DFT results

PBE predicts that monoclinic ordered Zr<sub>3</sub>Si<sub>0.5</sub>Ge<sub>0.5</sub>O<sub>8</sub> (space group C2, monoclinic) has a hole effective mass (harmonic mean over directions) of 2.142 m0. PBEsol gives orthorhombic AlW (space group Cmmm, orthorhombic) (remark: without LO-TO splitting) an ω<sub>max</sub>(Γ) of 356 cm⁻¹. PBEsol gives rhombohedral Li<sub>7</sub>O<sub>6</sub>V (space group R3, rhombohedral) a mean atomic volume of 8.5 Å³ per atom. MACE-MPA-0 (machine-learned potential) predicts that TaRuC2 (space group P-6) has a formation energy from the elements of 0.43 eV/atom. rigid-ion Morse (force field) predicts that trigonal CaO<sub>3</sub>Zn<sub>2</sub> (space group P3m1, trigonal) has a mean atomic volume of 13.8 Å³ per atom. LDA predicts that a nanosheet of CdI<sub>2</sub> (cadmium(II) iodide) (biaxial in-plane strain ε = +1%) has an electron effective mass m* of 0.43 m0. PBE gives monoclinic C<sub>6</sub>Hf<sub>2</sub>MoTa<sub>3</sub> (space group Cm, monoclinic) an a of 13.92 Å, a b-axis lattice constant of 3.193 Å, a unit cell dimension c of 6.373 Å, a density of 12.87 g/cm³, a ⟨d<sub>NN</sub>⟩ of 2.229 Å and a conventional unit cell angle β of 103.4 deg. LDA predicts that alpha-tin (space group Fd-3m, cubic) has a mean atomic volume of 33.0 Å³ per atom. In the lab, Sn (Fd-3m) shows a volume of 34.19 Å³/atom (diffraction). bond-order (force field) gives zincblende zinc telluride ((110) biaxial strain, ε = +1.5%) a mean atomic volume of 27.8 Å³ per atom. In experiments on unstrained ZnTe (F-43m), the volume is 28.22 Å³/atom (diffraction). HSE03 gives hexagonal BN (boron nitride) (space group P-6m2, hexagonal) (under +2.25% shear between [1-100] and [0001]) a theoretical minimum direct energy gap of 5.572 eV. Measurements on BN (hexagonal (h-BN), P63/mmc) find a smallest direct gap of 6.4 eV (film, 300 K, photocurrent spectroscopy). SevenNet-0 (machine-learned potential) gives monoclinic NaOH (space group P21/m) a compression modulus of 21 GPa. r2SCAN predicts that SnGe5N8 (space group Pm) (-2.4% biaxial strain in the (001) plane) has a mean atomic volume of 12.6 Å³ per atom. PBEsol gives rhombohedral Li<sub>3</sub>Ni<sub>3</sub>O<sub>8</sub>Te (space group R-3m, rhombohedral) ((0001) biaxial strain, ε = -2.4%) (remark: doubtful) a strain energy E<sub>s</sub> of 12.19 meV atom⁻¹. PBE gives orthorhombic ordered AlP<sub>0.75</sub>As<sub>0.25</sub> (space group Amm2, orthorhombic) a compression modulus of 79 GPa. r2SCAN gives tetragonal ordered Hf<sub>0.5</sub>Ti<sub>0.5</sub>O<sub>2</sub> (space group P4/nbm, tetragonal) (remark: doubtful) an electron effective mass m* of 3.42 m0. r²SCAN+D4 predicts that trigonal ordered Mg<sub>0.5</sub>Hg<sub>0.5</sub>Te (space group P3m1, trigonal) has a compression modulus of 40 GPa. MACE-MPA-0 (machine-learned potential) gives rhombohedral Cr<sub>4</sub>N<sub>5</sub>Zr (space group R-3m, rhombohedral) (remark: without LO-TO splitting) an ω<sub>max</sub>(Γ) of 463 cm⁻¹. Stillinger-Weber (force field) predicts that trigonal ordered Zn<sub>0.5</sub>Cd<sub>0.5</sub>Se (space group P3m1, trigonal) has a mean atomic volume of 25.1 Å³ per atom. MACE-MPA-0 (machine-learned potential) gives trigonal CrMo<sub>3</sub>N<sub>4</sub> (space group P-3m1, trigonal) a C<sub>44</sub> of 189.6 GPa, a ν<sub>H</sub> of 0.298, a polycrystalline P-wave velocity of 8.844 km/s, a polycrystalline shear wave velocity of 4.742 km/s and an elastic-constant Debye temperature T<sub>D</sub> of 741.0 K. PBEsol predicts that orthorhombic HfO<sub>4</sub>Sn (space group Cmmm, orthorhombic) ((001) biaxial strain, ε = -2.25%) (remark: without LO-TO splitting) has an ω<sub>max</sub>(Γ) of 802 cm⁻¹. PBE predicts that B1 scandium mononitride has a mean atomic volume of 11.5 Å³ per atom. Experiment gives it a volume of 11.46 Å³/atom (diffraction). LDA predicts that tetragonal ordered Zr<sub>0.5</sub>Hf<sub>0.5</sub>N (space group P4/mmm, tetragonal) has a DOS near E<sub>F</sub> (about ±0.2 eV) of 0.300 states/eV per atom and an avg. Fermi velocity v<sub>F</sub> of 10.44 10⁵ m/s. PBE+D2 predicts that monoclinic Ge<sub>4</sub>N<sub>4</sub>OS (space group Cm, monoclinic) has a hole effective mass (harmonic mean over directions) of 2.166 m0. PBE+D3(BJ) gives Mo4Se5Te3 (space group P3m1) (+1.2% biaxial strain in the (0001) plane) a mean atomic volume of 21.6 Å³ per atom.